DFT results

Q: What does vdW-DF-cx give for zinc-blende ZnSe?
A: The cell volume per atom is 23.3 A^3/atom.
In the lab, it shows a volume of 22.55 Å³/atom (diffraction).